Simulation summary

* K$_2$BaTa$_2$O$_7$ (I4/mmm), at p = 4 GPa: TPSSh calculated band gap 3.0 eV
* CsPbCO$_3$F (P$\bar{6}$m2): r²SCAN (remark: without LO-TO splitting) top optical phonon 1423 cm-1; vs lab value: highest zone-centre phonon = 1407 cm⁻¹ (vibrational spectroscopy)
* SrLaN$_4$ (C2): r²SCAN lattice constant a 6.685 Å, lattice constant b 4.122 Å, lattice constant c 6.712 Å, density 5.223 g/cm³, mean distance to the nearest neighbour 1.649 Å, β of the conventional cell 103.8 °
* SrCdAsI (R$\bar{3}$m): HSE06+D3(BJ) energy of formation -1.3 eV/atom
* La$_3$GeTe$_2$ (P$\bar{3}$m1): r²SCAN density of states within about 0.2 eV of the Fermi level 0.400 states/eV per atom, Drude plasma energy (mean over directions) 3.309 eV, Drude plasma energy (in the basal plane) 3.291 eV, Drude plasma energy (along c) 3.344 eV, resistivity times mean free path, ρλ (mean over directions) 27.14 10⁻¹⁶ Ω m², resistivity times mean free path, ρλ (in the basal plane) 27.58 10⁻¹⁶ Ω m²
* strontium disilicide (P$\bar{3}$m1): HSE06 (remark: doubtful: it includes the strain energy of another functional's geometry) energy of formation -0.4 eV/atom; vs lab value: SrSi2 (I41/amd): formation enthalpy = -120.9 kJ/mol (298 K, Knudsen effusion mass spectrometry and weight loss)
* CsBeAs (P4/nmm): PBEsol bulk modulus 11 GPa
* Pd$_2$CuZn (P4mm): r2SCAN+rVV10 (remark: doubtful: it relaxed to a cell whose proportions differ from the given one's by over 8%) bulk modulus 166 GPa